Calculated properties

| compound | functional | volume per atom [Å3/atom] | expt. |
|---|---|---|---|
| zinc telluride | LDA+U | 26.7 | volume = 28.22 Å³/atom (diffraction) |